As1 Cl6 Li2 Rb1 [R3̄]; DFT (PBEsol); formation energy -1.47 eV per atom
Er1 K1 Te2(112̄0) surface [R3̄m], 4.4 Å thick layer; HSE06 hybrid DFT; electron affinity 2.66 eV
Mg3 Rh2 Zn4(100) surface [C2/m], 16.6 Å thick layer; r²SCAN+SOC; work function 3.82 eV
Ca4LuB3O10 [Cm], Ge substituting for B (site 2 of 2), 1 in 6; rev-vdW-DF2; net spin moment of the cell 1 μB; largest spin moment on one atom 0.288 μB
Ga2 O1 Ti6(111) surface [Fm3̄m], 4.6 Å thick layer; HISS; computed band gap 0.00 eV
CaF₂ (calcium difluoride) [P6̄2m], neutral point defect V(F) (4-fold site), 54-atom simulation cell; r2SCAN meta-GGA; net spin moment of the cell 1 μB; largest spin moment on one atom 0.058 μB
As1 Nb1 O4 [P1̄], neutral point defect Nbᵢ, 36-atom simulation cell, with respect to the elemental phases; r²SCAN+D3(BJ); formation energy 0.20 eV
Au2 Bi1 In2(100) surface [Cmc2₁], 8.6 Å thick layer; r²SCAN+SOC (remark: doubtful: it includes the strain energy of another functional's geometry); surface energy 0.59 J/m²
trirutile-type nickel tantalate; SevenNet-0 (machine-learned potential); volume 11.7 Å³ per atom; vs observed: volume = 11.33 Å³/atom (diffraction)
Au5 Ca4 In1 [P4/mmm]; HSE06 hybrid DFT; density of states within about 0.2 eV of the Fermi level 0.479 states/eV per atom
S1 Se4 Sr5 [I4/mmm], neutral point defect V(Se) (site 2 of 2), 30-atom simulation cell; N12; net spin moment of the cell 0.000 μB; largest spin moment on one atom 0.000 μB
YCuAl [P-62m], neutral Al vacancy, 27-atom cell; r²SCAN+rVV10; density of states within about 0.4 eV of the Fermi level 0.529 states/eV per atom
Cu1 Hf2 Pd1(110) surface [P4/mmm], 6.9 Å thick layer; r2SCAN meta-GGA; mean distance to the nearest neighbour 2.755 Å; distance between the film's outermost nuclei 4.666 Å; shortest distance between two atoms 2.678 Å
Pd3 Sn4 [P1̄]; r2SCAN meta-GGA; density of states within about 0.4 eV of the Fermi level 0.369 states/eV per atom
Al1 Ga3 P1 Sb3(112̄0) surface [P3m1], 6.3 Å thick layer; HSE06 hybrid DFT; electron affinity 4.38 eV
Al3 As1 Ga1 Sb3 [P3m1]; r2SCAN meta-GGA; lattice constant a 4.274 Å; lattice constant c 14.07 Å; density 4.408 g/cm³; mean distance to the nearest neighbour 2.592 Å; shortest distance between two atoms 2.475 Å